Calculated properties

* CrGeSbO6 (P42nm), (110) surface: r2SCAN+U ionization potential 6.80 eV
* barium strontium lead fluoride BaSr2PbF8 (I4/mmm, tetragonal), (112) surface plane: r²SCAN ionization potential 6.82 eV
* magnesium gallium aluminum selenide MgGaAlSe4 (I-4, tetragonal), (100) surface plane: r²SCAN ionization potential 6.15 eV
* neodymium iron oxide NdFeO3 (Pnma, orthorhombic), (121) surface plane: r²SCAN (remark: 4f levels left out) ionization potential 5.25 eV
* indium aluminum selenide InAlSe2 (I4/mcm, tetragonal), (110) surface plane: r2SCAN+rVV10 ionization potential 4.90 eV
* H2NaP (C2/c, monoclinic), (010) surface plane: r2SCAN+rVV10 ionization potential 4.45 eV
* CuCd2AlS4 (I-42m), (101) surface: r²SCAN ionization potential 5.56 eV
* LiBi4Cu3W8O32 (P-1), (013) surface: r²SCAN ionization potential 5.57 eV
* CdGeIn2N4 (I-42m, tetragonal), (102) surface plane: r2SCAN+rVV10 ionization potential 5.41 eV
* alpha-La2S3, (100) surface plane: r2SCAN+rVV10 ionization potential 6.14 eV
* strontium palladium oxide Sr4PdO6 (R-3c, rhombohedral), (11-20) surface plane: r²SCAN ionization potential 3.58 eV
* lithium magnesium fluoride LiMgF3 (R3c, rhombohedral), (11-20) surface plane: r²SCAN ionization potential 8.78 eV
* tetragonal MoNiO6Sr2, (100) surface plane: r2SCAN+U ionization potential 5.86 eV
* BaTi(AsO4)2 (C2/m), (101) surface: r²SCAN ionization potential 7.41 eV
* B2MgMnO5 (P-1, triclinic), (10-2) surface plane: r²SCAN ionization potential 4.82 eV
* tetragonal O3SrTi (I4/mcm, tetragonal), (100) surface plane: r²SCAN ionization potential 6.51 eV [measured: O3SrTi (cubic perovskite, Pm-3m): ionisation energy = 7.5 eV ((001) face, photoelectron spectroscopy)]
* N-Nb2O5, (001) surface plane: r²SCAN ionization potential 6.34 eV [measured: Nb2O5 (phase not stated): ionisation energy = 7.79 eV]
* mercury tin arsenide HgSnAs2 (I-42d, tetragonal), (100) surface plane: RPBE ionization potential 4.78 eV
* cesium lanthanum cadmium sulfide CsLaCdS3 (Cmcm, orthorhombic), (010) surface plane: r²SCAN ionization potential 3.70 eV
* mercury indium telluride HgIn4Te3 (P-43m, cubic), (110) surface plane: r2SCAN+rVV10 ionization potential 4.58 eV
* 1T-ZrSe2 (P-3m1), (0001) surface: r2SCAN+rVV10 ionization potential 5.96 eV [measured: ZrSe2 (P-3m1): ionisation energy = 6.12 eV (single crystal, (001) face, photoemission)]
* chalcopyrite InLiTe2, (110) surface plane: r2SCAN+rVV10 ionization potential 5.85 eV
* silver zinc gallium telluride AgZnGaTe3 (I-42d, tetragonal), (110) surface plane: r²SCAN ionization potential 5.37 eV
* lutetium copper oxide LuCuO3 (Pnma, orthorhombic), (100) surface plane: r2SCAN+U ionization potential 6.33 eV
* cesium nickel oxide Cs2NiO2 (I4/mmm, tetragonal), (110) surface plane: r2SCAN+U ionization potential 4.26 eV
* K4SrI6 (R-3c), (11-20) surface: r2SCAN+rVV10 ionization potential 5.91 eV
* yttrium scandium oxide YScO3 (Pnma, orthorhombic), (112) surface plane: r²SCAN ionization potential 6.41 eV
* Cu2CdGeSeS3 (Pmn21), (010) surface: r²SCAN ionization potential 5.20 eV
* manganese gallium fluoride MnGa2F6 (C2/c, monoclinic), (010) surface plane: r²SCAN ionization potential 6.12 eV
* aluminum tin oxide Al2SnO4 (Ama2, orthorhombic), (100) surface plane: r²SCAN ionization potential 6.74 eV
* As2Ge4Te7 (R-3m, rhombohedral), (0001) surface plane: r2SCAN+D4 ionization potential 4.43 eV
* Lu8Y7VO24 (P-3m1), (010) surface: r²SCAN ionization potential 2.72 eV